Sn₂SiGeO₈ (space group Immm) by rigid-ion Morse (force field) => average volume per atom 10.4 A^3/atom
zinc-blende Si₀.₅Ge₀.₅ by PET-OMAD-S (machine-learned potential) => average volume per atom 21.2 A^3/atom
SnGeN2 (space group Ima2) by PET-OMAD-S (machine-learned potential) => average volume per atom 13.8 A^3/atom
GeInSbS₄ (space group R3m) by LDA => average volume per atom 21.0 A^3/atom
AlBAs₂ (space group P-6m2) by PBE+D4 => average volume per atom 21.3 A^3/atom
ordered GaP₀.₈Sb₀.₂ (space group I-4) by GFN1-xTB (tight binding) => average volume per atom 23.5 A^3/atom
MnCoNiGe (space group F-43m) by MACE-MPA-0 (machine-learned potential) => average volume per atom 12.1 A^3/atom
LiNbO3-type MgTiO₃ (space group R3c) by r²SCAN+rVV10 => average volume per atom 10.1 A^3/atom [measured: MgTiO3 (R-3): volume = 10.25 Å³/atom (diffraction)]
In5SbAs4 (space group Cm) by PBE => average volume per atom 30.9 A^3/atom
tetragonal BaTiO3 (space group P4mm) by SCAN => average volume per atom 13.1 A^3/atom [measured: volume = 12.81 Å³/atom (298 K, diffraction)]
Pb₂ZrTiO₆ (space group Pmm2), +1% (010) biaxial strain by PBEsol => average volume per atom 13.7 A^3/atom
SbSBr (space group Pnma), +1% (010) biaxial strain by PBE+D3(BJ) => average volume per atom 26.5 A^3/atom [measured: unstrained SbSBr (Pnma): volume = 26.01 Å³/atom (diffraction)]